Simulation summary

- tetragonal potassium niobate: GGA-PBEsol (remark: without LO-TO splitting) highest optical phonon frequency at Γ 587 1/cm; vs experimental value: KNbO3 (orthorhombic perovskite, Amm2): highest zone-centre phonon = 600 cm⁻¹ (ceramic, 300 K, Raman)
- Al4P2BiSb in #25: GGA-PBE (remark: without LO-TO splitting) highest optical phonon frequency at Γ 367 1/cm
- NaLaTi2O6 in I-42m: GGA-PBEsol (remark: without LO-TO splitting) highest optical phonon frequency at Γ 818 1/cm
- CsKCa2Sb2 in Pmmm: DFT-LDA (remark: without LO-TO splitting) highest optical phonon frequency at Γ 192 1/cm
- cubic gallium antimonide: PET-OMat-S+D3(BJ) (machine-learned potential) (remark: without LO-TO splitting) highest optical phonon frequency at Γ 222 1/cm; vs experimental value: highest zone-centre phonon = 226 cm⁻¹ (by Raman scattering, on a bulk sample)
- W3Re in Immm, +3% uniaxial strain along [001]: EAM (force field) (remark: without LO-TO splitting) highest optical phonon frequency at Γ 295 1/cm
- CdI2-type tin diselenide, -3% axial strain in the [1-100] direction: SevenNet-0+D3(BJ) (machine-learned potential) (remark: without LO-TO splitting) highest optical phonon frequency at Γ 199 1/cm
- CdInAlO4 in #160, in the MgInAlO4 lattice: SevenNet-0 (machine-learned potential) (remark: without LO-TO splitting) highest optical phonon frequency at Γ 798 1/cm
- Mn3Fe3Ni2 in #99: MEAM (force field) (remark: without LO-TO splitting) highest optical phonon frequency at Γ 246 1/cm
- In6P5As in C222, -2.4% biaxial strain in the (001) plane: PET-MAD-S 1.6 (machine-learned potential) (remark: without LO-TO splitting) highest optical phonon frequency at Γ 335 1/cm
- SnPbS2 in #129: GGA-PBEsol (remark: without LO-TO splitting) highest optical phonon frequency at Γ 208 1/cm
- SnGa2Te4, nanosheet: PET-OMat-S (machine-learned potential) (remark: without LO-TO splitting) highest optical phonon frequency at Γ 171 1/cm
- BaTiO2 in #160: SevenNet-0 (machine-learned potential) (remark: without LO-TO splitting) highest optical phonon frequency at Γ 585 1/cm
- tungsten disulfide, nanosheet, uniaxially strained by -0.5% along a shortest lattice vector: MACE-MPA-0 (machine-learned potential) (remark: without LO-TO splitting) highest optical phonon frequency at Γ 422 1/cm
- ordered Sc0.5In0.25Al0.25N in #12, +2.4% axial strain along [100] at fixed cross-section: GGA-PBEsol (remark: without LO-TO splitting) highest optical phonon frequency at Γ 631 1/cm
- WNbMo2 in #44: PET-OMat-S (machine-learned potential) (remark: without LO-TO splitting) highest optical phonon frequency at Γ 268 1/cm
- Cr6RuIrN2 in #123: MACE-MPA-0 (machine-learned potential) (remark: without LO-TO splitting) highest optical phonon frequency at Γ 592 1/cm
- BaScGeH in #156, in the BaAlGeH lattice: GGA-PBEsol (remark: without LO-TO splitting) highest optical phonon frequency at Γ 1055 1/cm
- Ba2ZrSnO6 in #123: SevenNet-0 (machine-learned potential) (remark: without LO-TO splitting) highest optical phonon frequency at Γ 708 1/cm
- CsAu3O2 in #164, -1.5% (10-10) biaxial strain: GGA-PBE (remark: without LO-TO splitting) highest optical phonon frequency at Γ 534 1/cm
- ZnSnPAs in #25: r²SCAN (remark: without LO-TO splitting) highest optical phonon frequency at Γ 319 1/cm
- half-Heusler ZrCoSb in F-43m: DFT-LDA (remark: without LO-TO splitting) highest optical phonon frequency at Γ 245 1/cm
- ordered Sc0.5Ga0.375Al0.125N in #81: PET-MAD-S 1.6 (machine-learned potential) (remark: without LO-TO splitting) highest optical phonon frequency at Γ 714 1/cm
- CuPt-ordered InP0.5As0.5, (0001) biaxial strain, ε∥ = +3%, ε⊥ = 0: GFN1-xTB (tight binding) (remark: without LO-TO splitting) highest optical phonon frequency at Γ 301 1/cm
- TiWCO in #160: PET-MAD-S 1.6 (machine-learned potential) (remark: without LO-TO splitting) highest optical phonon frequency at Γ 688 1/cm
- InGa3As4 in P-43m: DFT-LDA (remark: without LO-TO splitting) highest optical phonon frequency at Γ 260 1/cm
- ordered CdS0.5Se0.5 in #156: GGA-PBEsol (remark: without LO-TO splitting) highest optical phonon frequency at Γ 264 1/cm
- CuSbN2 in #122: PET-MAD-S 1.6 (machine-learned potential) (remark: without LO-TO splitting) highest optical phonon frequency at Γ 639 1/cm
- B2 W0.5Mo0.5, -3% axial strain in the [111] direction: PET-OMAD-S (machine-learned potential) (remark: without LO-TO splitting) highest optical phonon frequency at Γ 200 1/cm
- Li2HfWO6 in #83: GGA-PBEsol (remark: without LO-TO splitting) highest optical phonon frequency at Γ 883 1/cm
- cubic double perovskite BYNO, -3% axial strain in the [111] direction: MACE-MPA-0 (machine-learned potential) (remark: without LO-TO splitting) highest optical phonon frequency at Γ 783 1/cm; vs experimental value: unstrained Ba2YNbO6 (Fm-3m): highest zone-centre phonon = 806 cm⁻¹ (powder, Raman)
- ordered Ge0.125Si0.875 in #6, -1.2% axial strain in the [001] direction: GFN1-xTB (tight binding) (remark: without LO-TO splitting) highest optical phonon frequency at Γ 449 1/cm